Computed values

Compound; Space group; expt.; Method; Remark; Volume per atom [Å³ per atom]
LiIr3; Imm2, No. 44; volume 13.57 Å³/atom (diffraction); PET-OMat-S (machine-learned potential); -; 14
Ta2O5; Pmmn; Ta2O5 (Pmmm): volume 12.73 Å³/atom (diffraction); MACE-MPA-0 (machine-learned potential); doubtful; 14
ordered Sc0.25Al0.75N; P-43m, No. 215; -; PBEsol; -; 11
InYAl2N4; P3m1, No. 156; -; PET-OMAD-S+D3(BJ) (machine-learned potential); -; 13
In5NAs4; R3m, No. 160; -; PBE; -; 27
HfZrTiGeO8; I-4, No. 82; -; PBE; -; 11
B2Te5; I4/m; -; PET-OMAD-S (machine-learned potential); -; 25
tetragonal perovskite PbTiO3; -; volume 12.68 Å³/atom (298 K, diffraction); r²SCAN; -; 13
La3Te2S; I4/mmm, No. 139; -; PBE; -; 32
wurtzite Si0.5Ge0.5; -; -; LDA; -; 21
ordered CdS0.5Se0.5; Pmn21, No. 31; -; PET-MAD-S 1.6 (machine-learned potential); -; 27
Mg2Zn4S3Te3; Cm, No. 8; -; r²SCAN; -; 25